Simulation summary

We ran HSE06 on tetragonal LiCd2GaSe4 (I-4) and found that its V/N is 26.0 A^3/atom.
When tetragonal V7Mo (P4/mmm) is calculated with r²SCAN, the mean density of states in a window of roughly ±0.2 eV centred on E_F is 1.568 states/eV per atom.
We ran r²SCAN on tetragonal CrRu2Ni9 (P4/mmm) and found that its magnetic moment is 1.15 μB/atom.
When C8H7SbTe2 (P21) (-1% biaxial strain in the (001) plane) is calculated with r²SCAN+D3(BJ), the a is 3.758 Å, the lattice constant b is 11.13 Å, the unit-cell parameter c is 12.00 Å, the density ρ is 3.192 g/cm^3, the mean nearest-neighbour (NN) spacing is 1.313 Å and the shortest Sb nearest-neighbour distance is 1.777 Å.
We ran r²SCAN on orthorhombic Ru6Pt6CuNi3 (Fmm2) (fixed Ru6Co6CuNi3 cell) and found that its mean density of states in a window of roughly ±0.4 eV centred on E_F is 1.069 states/eV per atom.
When hexagonal Pd3Ni13 (P-6m2) is calculated with r²SCAN, the magnetic moment is 0.69 μB/atom.
We ran PBEsol on hexagonal SrPtSb (P6_3/mmc) and found that its mean density of states in a window of roughly ±0.2 eV centred on E_F is 0.820 states/eV per atom.
When PuIr3B2 (P6/mmm) (+1.6% biaxial strain in the (0001) plane) is calculated with PBEsol, the mean density of states in a window of roughly ±0.2 eV centred on E_F is 1.035 states/eV per atom, the spin polarization near the Fermi level is 89.44 %, the maximum site-projected spin moment is 4.809 Bohr magnetons, the energy relative to the unstrained structure is 9.274 meV per atom and the mean biaxial stress (tension positive) is 7.016 GPa.
When orthorhombic MoPtB2 (Pnma) is calculated with SevenNet-l3i5 (machine-learned potential) (remark: without LO-TO splitting), the ω_max(Γ) is 787 cm⁻¹.
When orthorhombic Nb2CoTa5 (Imm2) is calculated with MACE-MPA-0 (machine-learned potential), the isotropic shear modulus μ (Hill approximation) is 55.82 GPa, the VRH Young's modulus is 153.5 GPa, the isotropic Poisson ratio (VRH) is 0.375, the longitudinal wave velocity of the polycrystalline aggregate is 4.497 km s⁻¹, the polycrystalline shear wave velocity is 2.011 km s⁻¹ and the elastic-constant Debye temperature T_D is 261.2 K.
We ran r²SCAN+D3(BJ) on hexagonal GePBr (P6_3mc) (under an applied pressure of 2 GPa) (remark: without LO-TO splitting) and found that its ω_max(Γ) is 368 cm⁻¹.
We ran PBEsol on trigonal AlSiO3 (P-31m) and found that its m_e* is 1.06 mₑ.
We ran MACE-MPA-0 (machine-learned potential) on monoclinic gallium bismide (GaBi) (P2/m) and found that its V/N is 26.2 A^3/atom.
When orthorhombic diarsenic tritelluride (As2Te3) (Pnma) is calculated with rev-vdW-DF2 (remark: doubtful: it relaxed to a cell whose proportions differ from the given one's by over 8%), the V/N is 29.9 A^3/atom. Experiment gives As2Te3 (C2/m) a volume of 28.35 Å³/atom (300 K, diffraction).
We ran r²SCAN on trigonal KInBiH (P3m1) and found that its isotropic shear modulus μ (Hill approximation) is 13.37 GPa, its VRH Young's modulus is 32.96 GPa, its elastic stiffness constant C11 is 57.09 GPa, its elastic stiffness constant C12 is 18.65 GPa and its elastic stiffness constant C13 is 10.16 GPa.
When cubic OsGe (P2_13) is calculated with PBEsol, the computed energy band gap is 0.34 eV.
When tetragonal CrPt6Sn (P4/mmm) (fixed CrRh6Sn cell) is calculated with PBEsol, the computed energy band gap is 0.00 eV.
When SnSTe (Pm) (Pm order with 43% unlike pairs) is calculated with OFR2 (remark: doubtful: it includes the strain energy of another functional's geometry), the total energy with respect to the Aem2-ordered phase is -37.77 meV per atom.
We ran r²SCAN on rhombohedral Pb7SSe4Te2 (R-3m) (under uniaxial strain of +1.6% in the [11-20] direction, other dimensions fixed) and found that its mean nearest-neighbour (NN) spacing is 3.096 Å, its shortest Pb nearest-neighbour distance is 3.018 Å and its distance from Pb to its farthest first-shell neighbor is 3.256 Å.
When trigonal Co8PtIr (P3m1) is calculated with SevenNet-0 (machine-learned potential) (remark: without LO-TO splitting), the ω_max(Γ) is 298 cm⁻¹.
When monoclinic Mn2Pt2Ni5 (C2/m) is calculated with PBEsol, the magnetic moment is 1.16 μB/atom.
When monoclinic Pt2SnGeSe2 (P2_1) is calculated with HSE06, the a is 6.158 Å, the lattice constant b is 6.129 Å, the unit-cell parameter c is 6.202 Å, the density ρ is 10.50 g/cm^3, the mean nearest-neighbour (NN) spacing is 2.525 Å and the ∠(a, c) of the conventional cell is 91.61 degrees.
We ran HSE06 on rhombohedral barium metatitanate (remark: doubtful: it includes the strain energy of another functional's geometry) and found that its total energy with respect to the Amm2 structure is -0.56 meV per atom.
When tetragonal sodium monoxide (Na2O) (P4_2/mnm) is calculated with WC, the m_e* is 0.28 mₑ.
We ran r²SCAN on tetragonal Ta2MoPd9 (P4/mmm) (remark: doubtful) and found that its maximum site-projected spin moment is 2.731 Bohr magnetons.
We ran r²SCAN on rhombohedral PbNiC2O6 (R-3m) (under an applied pressure of 5 GPa) (remark: doubtful) and found that its m_e* is 1.72 mₑ.
When Hg2Mg2SSe3 (P3m1) is calculated with PET-OMAD-S (machine-learned potential), the formation energy is -0.73 eV per atom.
We ran LDA on ZrCu6Al (P4/mmm) (on the lattice of ZrPt6Al) and found that its mean density of states in a window of roughly ±0.2 eV centred on E_F is 0.619 states/eV per atom.
When trigonal Cs2NaMnH6 (P-3m1) is calculated with AM05, the V/N is 19.6 A^3/atom.
When orthorhombic zinc diphosphide (ZnP2) (Pna2_1) is calculated with PET-MAD-S 1.6 (machine-learned potential), the isotropic shear modulus μ (Hill approximation) is 46.65 GPa, the VRH Young's modulus is 114.8 GPa, the isotropic Poisson ratio (VRH) is 0.231, the longitudinal wave velocity of the polycrystalline aggregate is 6.103 km s⁻¹, the polycrystalline shear wave velocity is 3.610 km s⁻¹ and the elastic-constant Debye temperature T_D is 440.9 K. Experiment gives ZnP2 (P41212) a shear modulus of 39.3 GPa (single crystal, ultrasonic velocities). Experiment gives ZnP2 (α, P41212) a Debye temperature of 465 K.
We ran r²SCAN on tetragonal LaCuGa3 (I4mm) (+2% [110] uniaxial strain) and found that its a is 4.325 Å, its unit-cell parameter c is 10.30 Å, its density ρ is 7.098 g/cm^3, its mean nearest-neighbour (NN) spacing is 2.585 Å, its shortest Ga nearest-neighbour distance is 2.410 Å and its distance from Ga to its farthest first-shell neighbor is 2.674 Å. Measurements on unstrained LaCuGa3 (I4mm) find a = 4.284, c = 10.448 Å (293 K, diffraction).
We ran HSE06 on Eu3SnZnTe5 (R3m) (at 1 GPa) and found that its magnetic moment is 2.10 μB/atom.